When Mn_Zr in monoclinic zirconium oxide (1 in 8) is calculated with r²SCAN+rVV10, the calculated maximum bandgap in the neighbourhood of the Fermi energy is 2.314 eV and the calculated electronic gap between occupied and empty levels is 2.314 eV. In experiments on undoped ZrO2 (P21/c), the band gap is 5.5 eV.
We ran DFT-HSE06 on a neutral Ca vacancy (site 1 of 2) in Ca3AsP2 (P-62m) (36-atom cell) and found that its calculated maximum bandgap in the neighbourhood of the Fermi energy is 0.785 eV and its calculated electronic gap between occupied and empty levels is 0.000 eV.
When cubic K₂NaIrH₆ (Fm3̄m, no. 225) is calculated with DD-PBE0, the calculated maximum bandgap in the neighbourhood of the Fermi energy is 5.178 eV and the calculated electronic gap between occupied and empty levels is 5.178 eV.
We ran DFT-HSE06 on Sn_In in rhombohedral ordered ZnIn₁.₅Al₀.₅O₄ (R3̄m, no. 166) (1 in 6) and found that its calculated maximum bandgap in the neighbourhood of the Fermi energy is 2.727 eV and its calculated electronic gap between occupied and empty levels is 0.000 eV.